Simulation summary

Task: estimate the MACE-MPA-0 (machine-learned potential) result for CaPb2Zr3O9 [Amm2] (+2% uniaxial strain along [010]).
Answer: mean atomic volume 15.2 A^3/atom

Task: estimate the DFT (r2SCAN) result for orthorhombic HfZrTi2Ge4Si4 [C222] (-1.5% [010] uniaxial strain).
Answer: mean atomic volume 15.9 A^3/atom

Q: What does GFN1-xTB (tight binding) give for cubic Be4Se3S [P-43m] ((111)-plane biaxial strain: -1%)?
A: The mean atomic volume is 16.1 A^3/atom.

Experiment gives CsPbBr3 (Pnma) a volume of 39.66 Å³/atom (293 K, diffraction).
Task: estimate the DFT (LDA) result for tetragonal CsPbBr3 [I4/mcm].
Answer: mean atomic volume 36.9 A^3/atom

Task: estimate the DFT (PBE) result for monoclinic AlGa2P3O12 [C2] (+3% [010] uniaxial strain).
Answer: mean atomic volume 13.9 A^3/atom

Task: estimate the Stillinger-Weber (force field) result for rhombohedral Cd5S4Te [R3m].
Answer: mean atomic volume 26.5 A^3/atom

Task: estimate the DFT (LDA) result for AlScTa2O8 [P2].
Answer: mean atomic volume 10.5 A^3/atom

Q: What does SevenNet-l3i5 (machine-learned potential) give for cubic Ga4Sb3As [P-43m] (-1% [001] uniaxial strain)?
A: The mean atomic volume is 27.9 A^3/atom.